Cs$_2$S, sheet; DFT-PBEsol; electron affinity 0.90 eV
Zn$_4$Se$_3$Te (Cm); DFT-PBE; computed band gap 0.75 eV
WMo3SeTe7 (Pm), +2.4% biaxial strain in the (001) plane; r2SCAN+D3(BJ) (remark: doubtful); energy relative to the unstrained cell 12.75 meV/atom
Lu$_8$Te (P$\bar{6}$2m), -1% uniaxial strain along [11-20]; DFT-r2SCAN; mean transverse strain 0.230 %
EuGe2-type CaSi$_2$; DFT-PBE (remark: doubtful); mean Fermi velocity 6.350 10⁵ m/s
VMo$_3$Te$_8$ (P$\bar{6}$m2), +3% biaxial strain in the (0001) plane; DFT-PBE; magnetic moment 0.07 μB per atom
Mo$_2$S$_3$Se, sheet; rSCAN (remark: doubtful); ionization energy 5.81 eV
Al$_3$In$_2$CuO$_8$ (Cm), +1.6% biaxial strain in the (001) plane; DFT-PBE (remark: doubtful); density of states within about 0.4 eV of the Fermi level 0.112 states/eV per atom; spin polarisation near the Fermi level -23.97 %
Fe$_9$LaP$_5$ (P6$_3$/mmc); DFT-PBE; volume 13.0 Å³ per atom
BaPbO3 (Imma), +2.4% biaxial strain in the (001) plane; PET-OMat-S (machine-learned potential); energy relative to the unstrained cell 9.537 meV/atom; mean in-plane stress, positive in tension 3.711 GPa
V$_2$S$_3$Te (P3m1); rev-vdW-DF2; density of states within about 0.4 eV of the Fermi level 0.638 states/eV per atom; spin polarisation near the Fermi level -23.06 %; largest spin moment on one atom 0.753 μB
Al$_7$Cd (P4/mmm); DFT-PBEsol; volume 17.0 Å³ per atom
SnSiO$_4$ (Cc), +2.4% uniaxial strain along [010]; DFT-r2SCAN; electron effective mass 0.54 electron masses
BeZrSi (P6$_3$/mmc), -1.5% biaxial strain in the (10-10) plane; WC; volume 14.0 Å³ per atom
BiSbO$_4$ (Cmmm); DFT-r2SCAN; volume 14.3 Å³ per atom; vs experiment: BiSbO4 (C2/c): volume = 12.86 Å³/atom (293 K, diffraction)
Cd$_4$S$_2$TeSe (Amm2); SevenNet-0 (machine-learned potential); formation energy -0.57 eV per atom
In4AsSb3 (Amm2); SCAN; formation energy -0.20 eV per atom
tetragonal TcTlO$_4$; MS2; hole mass (harmonic mean over directions) 1.084 m_e
NbWAl6 (P4/mmm); optB86b-vdW; density of states within about 0.2 eV of the Fermi level 0.451 states/eV per atom
ZrCaO$_3$ (R$\bar{3}$); HSE06@PBE; computed smallest direct gap 6.808 eV
SnSi5C6 (P3m1); HSE06@PBE; computed smallest direct gap 3.427 eV
SnZrSrBaO$_6$ (F$\bar{4}$3m), +3% uniaxial strain along [001], other dimensions held; PET-OMat-S (machine-learned potential); energy relative to the unstrained cell 10.05 meV/atom; uniaxial stress, positive in tension 6.992 GPa
21R-ZnS; PBE+D3(BJ); volume 19.8 Å³ per atom; vs experiment: ZnS (10-layer polytype, P63mc): volume = 19.76 Å³/atom (diffraction)
RuCo$_2$O$_4$ (Imma), +2% uniaxial strain along [010]; DFT-PBE; computed band gap 0.00 eV